Task: estimate the r²SCAN result for TaNbV2Al2 (space group Imm2, no. 44).
Answer: density of states N(E) averaged over approximately EF ± 0.4 eV 0.793 states/eV per atom, highest Γ-point phonon frequency of the simulation cell 524.6 1/cm and enthalpy of mixing ΔH_mix from the Imma end members TaVAl and NbVAl 1.690 meV per atom

Task: estimate the r2SCAN+D3(BJ) result for WHfS4 (space group P-6m2, no. 187).
Answer: mean atomic volume 19.9 Å^3/atom

Task: estimate the r2SCAN+D3(BJ) result for C4S6 (space group P21/c).
Answer: mean atomic volume 19.1 Å^3/atom
Experiment gives it a volume of 19.62 Å³/atom (293 K, diffraction).

Q: What does r2SCAN+rVV10 give for WTe3Se8 (space group R-3m, no. 166) (at 3 GPa) (remark: without LO-TO splitting)?
A: The highest-frequency Γ mode without LO–TO splitting is 224 1/cm.

Task: estimate the r²SCAN result for ZrCr2 (space group Fd-3m, no. 227) (on the lattice of NbCr2).
Answer: total magnetic moment per atom 0.00 μB/atom

Task: estimate the GW (G0W0@r2SCAN) result for TiSi2C3 (space group P3m1, no. 156) (-3% uniaxial strain along [0001], other dimensions held).
Answer: computed smallest direct gap 2.042 eV

Q: What does PET-MAD-S 1.6 (machine-learned potential) give for chalcopyrite CuInSe2 (+0.8% uniaxial strain along [110])?
A: The ΔE vs. the undeformed cell is 0.255 meV per atom and the uniaxial stress (tension positive) is 0.431 GPa.

Q: What does HSE give for YAlF6 (space group Fm-3m)?
A: The computed band-gap energy is 9.56 eV.

Task: estimate the LDA (VWN) result for CoPd7 (space group Fm-3m, no. 225).
Answer: density of states N(E) averaged over approximately EF ± 0.2 eV 1.711 states/eV per atom, DOS spin polarization near EF -39.98 % and largest atomic spin magnetic moment 2.122 Bohr magnetons

Q: What does PET-OMat-S (machine-learned potential) give for SrCa3Mg6Ga2 (space group R3m)?
A: The formation energy per atom is -0.17 eV atom⁻¹.

Task: estimate the r²SCAN result for NbMo5 (space group Cmmm, no. 65).
Answer: mean atomic volume 16.0 Å^3/atom

Q: What does GGA-PBEsol give for InAl2NAs2 (space group Imm2, no. 44)?
A: The K0 is 87 GPa.